DFT results

CuSe3 (P4/mmm) by PBE+D3(BJ) → enthalpy of formation 0.13 eV atom⁻¹
ZnGaAlO4 (Imma) by MACE-MPA-0+D3(BJ) (machine-learned potential) → enthalpy of formation -2.41 eV atom⁻¹
GaAlS3 (No. 8) by PBEsol → enthalpy of formation -0.84 eV atom⁻¹
Ag2ClI (No. 99) by PBE+D3(BJ) → enthalpy of formation -0.40 eV atom⁻¹
LN-type zinc tin trioxide by PBEsol → enthalpy of formation -1.63 eV atom⁻¹
Mn3VAs3 (No. 12) by PBE → enthalpy of formation -0.23 eV atom⁻¹
ZrAs (zirconium monoarsenide) (No. 216) by WC → enthalpy of formation -0.41 eV atom⁻¹
NaAgNb2O6 (R3) by PBEsol → enthalpy of formation -2.27 eV atom⁻¹
CuSn3 (No. 194) by PBEsol → enthalpy of formation 0.15 eV atom⁻¹
ZrCrN2 (No. 123) by PBEsol (remark: doubtful: it includes the strain energy of another functional's geometry) → enthalpy of formation -1.17 eV atom⁻¹
RhGe (rhodium monogermanide) (No. 221) by PBE → enthalpy of formation -0.29 eV atom⁻¹ [experiment: RhGe (Pnma): formation enthalpy = -110 kJ/mol (by direct synthesis calorimetry)]
β-germanium(IV) nitride (No. 176), input structure in space group P63/m by r2SCAN (remark: doubtful: it includes the strain energy of another functional's geometry) → enthalpy of formation -0.16 eV atom⁻¹ [experiment: Ge3N4 (phase not stated): formation enthalpy = -63 kJ/mol]
Ge2Sc2Se5 (No. 164) by LDA (remark: doubtful: it includes the strain energy of another functional's geometry) → enthalpy of formation -1.01 eV atom⁻¹
Co4GeSi3 (No. 146) by PBEsol → enthalpy of formation -0.61 eV atom⁻¹
Pt3S2Se4 (No. 12), C2/m site ordering, fraction of unlike pairs = 44% by PBE+D3(BJ) → enthalpy of formation -0.40 eV atom⁻¹
CaAgCoAs2 (No. 119) by AM05 (remark: doubtful: it includes the strain energy of another functional's geometry) → enthalpy of formation -0.32 eV atom⁻¹
Ba2Sc2MnO6 (I4/mmm) by PBEsol → enthalpy of formation -2.61 eV atom⁻¹
HoCoB4 (No. 55) by PBE → enthalpy of formation -0.61 eV atom⁻¹
PtFe5 (No. 65) by PBEsol (remark: doubtful: it includes the strain energy of another functional's geometry) → enthalpy of formation -0.05 eV atom⁻¹
TaNiAl (No. 38) by PBE → enthalpy of formation -0.42 eV atom⁻¹
HfSiN2O (No. 9) by LDA (remark: doubtful: it includes the strain energy of another functional's geometry) → enthalpy of formation -2.26 eV atom⁻¹
Ba3WS6 (No. 225) by PBE (remark: doubtful: it includes the strain energy of another functional's geometry) → enthalpy of formation -1.25 eV atom⁻¹
MoCd6 (No. 225) by vdW-DF (remark: doubtful: it includes the strain energy of another functional's geometry) → enthalpy of formation 0.20 eV atom⁻¹
AgLiTcCl6 (No. 146) by rVV10 → enthalpy of formation -1.02 eV atom⁻¹